Calculations on Ru2LaGeP (#107) (+2% (001) biaxial strain, out-of-plane dimension fixed) with r2SCAN yield an average distance from each atom to its closest neighbor of 2.559 Å, a min. Ge–1NN distance of 2.473 Å and a maximum first-shell bond length around germanium of 2.880 Å.
Calculations on InZnAgTe2Se (#1) with HLE17 (remark: doubtful) yield a harmonic mean of the directional hole effective masses of 0.839 m_e.
With LDA, we obtain for HgPb3SeTe3 (#38) an atomic volume of 30.4 Å3/atom.
With r2SCAN+D3(BJ), we obtain for Sb3GaSe3STe2 (Cm) a heat of formation of -0.29 eV atom⁻¹.
With RPA@r2SCAN, we obtain for ZrCr2Mn (F-43m) a heat of formation of 0.12 eV atom⁻¹.
Calculations on ZrBaN2 (#129) (at a pressure of 12 GPa) with BLYP (remark: without LO-TO splitting) yield a highest phonon wavenumber at q = 0 (without LO–TO splitting) of 734 cm-1.
Calculations on CoCuAl4 (R-3m) with PBEsol yield a heat of formation of -0.25 eV atom⁻¹.
Calculations on Y3InN (Pm-3m) with r2SCAN yield an electronic DOS in a window of about ±0.2 eV centered on the Fermi energy of 0.396 states/eV per atom, an unscreened plasma energy averaged over polarisation directions of 3.138 eV and a direction-averaged resistivity scaling figure of merit (ρ_0λ) of 22.98 10⁻¹⁶ Ω m².
Calculations on SnZrBa2O6 (#225) with HSE12 yield a max. Γ phonon freq. (computed cell) of 803.1 cm-1.
With PBEsol, we obtain for Zr5GeTa2C2 (#139) (remark: doubtful: the cell and its end members may not have kept one structure) an energy of mixing ΔE_mix (reference states: Zr3TaC and Ge3TaC, both in space group Pm-3m) of -60.27 meV atom⁻¹.
With AFQMC, we obtain for B6SbP5 (#157) a crystal binding energy relative to isolated atoms of 5.027 eV atom⁻¹.
Calculations on Ag2BaGe3 (#191) with PET-OMat-S (machine-learned potential) yield a bulk modulus B_0 of 54 GPa.
Calculations on Al2Ga4N3As3 (#115) with PBEsol yield an atomic volume of 16.1 Å3/atom.
Calculations on Zn2AuZr (#123) with PET-OMAD-S (machine-learned potential) yield a G_Hill of 46.06 GPa, a polycrystalline Young's modulus (Hill) of 121.5 GPa, a second-order elastic constant C11 of 155.1 GPa, a second-order elastic constant C12 of 106.6 GPa, a second-order elastic constant C13 of 88.79 GPa and a second-order elastic constant C33 of 134.8 GPa.
Calculations on RhHf2 (#140) with rev-vdW-DF2 (remark: doubtful: it includes the strain energy of another functional's geometry) yield a heat of formation of -0.56 eV atom⁻¹. Experimentally, RhHf2 (Fd-3m) has a formation enthalpy of -201 kJ/mol, or -0.693 eV per atom (give or take 0.016).
With HSE06, we obtain for Rb3CsTe2 (#115) an atomic volume of 54.2 Å3/atom.